First-principles data

cubic perovskite BaFeO3 / DFT (LDA) / volume: 11 Å³ per atom [expt.: BaFeO3 (R3m): volume = 13.08 Å³/atom (293 K, diffraction)]
orthorhombic RhAsS [Pca2_1, #29] / PET-MAD-S 1.6 (machine-learned potential) / volume: 16 Å³ per atom